Calculated properties

According to HISS, Ga3ZrHf2 [No. 65] (remark: without LO-TO splitting) has a top zone-centre optical mode of 228 1/cm. According to HSE06, RhAu [No. 187] (remark: without LO-TO splitting) has a top zone-centre optical mode of 172 1/cm. At the PBEsol level, Hg3CdSTe3 [No. 38] ((001)-plane biaxial strain: +1.6%) (remark: doubtful: so small a gap may close between the k-points) shows a calculated band-gap energy of 0.0 eV. At the rev-vdW-DF2 level, 2H-MoTe2 [P63/mmc] (-2% biaxial strain in the (0001) plane) (remark: without LO-TO splitting) shows a top zone-centre optical mode of 287 1/cm. In the lab, unstrained MoTe2 (P63/mmc) shows a highest zone-centre phonon of 290 cm⁻¹ (micro-Raman). At the DD-r2SCANH level, KNa2PS4 [No. 121] shows a calculated Eg^dir of 4.966 eV. At the r2SCAN level, Sn4Cu2Ag [No. 166] shows a ΔEf of 0.1 eV per atom. At the HSE06 level, TiSi3C4 [No. 115] shows a calculated band-gap energy of 1.9 eV. At the HSE06 level, Cd2CaSr [No. 38] (with the lattice vectors of SrCaAg2) shows a mean density of states in a window of roughly ±0.2 eV centred on EF of 0.659 states/eV per atom and an average vF of 5.123 10⁵ m/s. According to HSE06, Zn2Sc [No. 191] has a mean density of states in a window of roughly ±0.4 eV centred on EF of 0.483 states/eV per atom. At the PBEsol level, TlK2RbBr4 [No. 10] ((001)-plane biaxial strain: +1.2%) shows an E_strained − E_unstrained of 0.593 meV/atom and an average of the two in-plane principal stresses (tension taken as positive) of 0.216 GPa. According to vdW-DF3-opt2, cubic InN (P = 5 GPa) has a volume per atom of 15 A^3/atom. Experimentally, InN (P63mc) at ambient pressure has a volume of 15.39 Å³/atom (diffraction). At the SG4 level, ZrNbCGa [P-3m1] shows a mean density of states in a window of roughly ±0.2 eV centred on EF of 0.287 states/eV per atom. At the PET-MAD-S 1.6 (machine-learned potential) level, Ga4Zr3HfSb4 [No. 107] (remark: without LO-TO splitting) shows a top zone-centre optical mode of 216 1/cm. At the SCAN level, Mg2Sr2SiGe [No. 99] shows a mean density of states in a window of roughly ±0.2 eV centred on EF of 0.052 states/eV per atom. According to HSE06, BP [No. 136] has a calculated band-gap energy of 1.1 eV. In experiments on BP (zinc blende, F-43m), the band gap is 2.0 eV. At the PBEsol level, Ga4Al4P3As4Sb [No. 6] shows a ΔEf of -0.4 eV per atom.